DFT results

AlIn$_{5}$P$_{5}$As in Pm, no. 6, neutral indium vacancy (site 1 of 5), supercell size: 24 atoms, reference: pure elements by PBEsol -> formation energy 3.0 eV
Zn$_{3}$AgBa$_{2}$ in Fmmm, no. 69, neutral barium vacancy (next to 2 Ag and 10 Zn), 24-atom supercell by WC -> N(E) within ~0.4 eV of E$_{F}$ 0.656 states/eV per atom
MoWSnS$_{6}$, neutral antisite tin on the sulfur sublattice (next to 2 Mo and 1 W) in a sheet, 27-atom supercell by HSE06 (remark: doubtful) -> vacuum work function 5.3 eV
AgInTe2 in P-4m2, neutral Te vacancy, 32-atom cell by r2SCANh+SOC -> theoretical maximum gap around the Fermi energy 0.740 eV, theoretical energy gap between occupied and unoccupied states 0.740 eV [lab value: undoped AgInTe2 (I-42d): band gap = 0.96 eV]
SiN$_{2}$ in Pa$\bar{3}$, no. 205, gold incorporated on the silicon sublattice, 1/8 substitution by vdW-DF2 -> total spin moment m$_{s}$ of the cell 0.999 μ_B, largest local magnetic moment (spin contribution) 0.347 μ_B
ilmenite-type LiNbO3 in R-3, Ru substituting for Nb, 1 in 8 by AM05 -> total spin moment m$_{s}$ of the cell 3 μ_B, largest local magnetic moment (spin contribution) 1.834 μ_B
AlZn$_{2}$AgLa$_{4}$ in R$\bar{3}$m, no. 166, (10$\bar{1}$0) face, slab thickness = 7.6 Å by r2SCAN+SOC -> vacuum work function 2.9 eV
NaCl-type strontium oxide, lutetium incorporated on the strontium sublattice, 1/16 substitution by HSE06 -> theoretical maximum gap around the Fermi energy 4.590 eV, theoretical energy gap between occupied and unoccupied states 0.000 eV [lab value: undoped SrO (Fm-3m): band gap = 5.7 eV]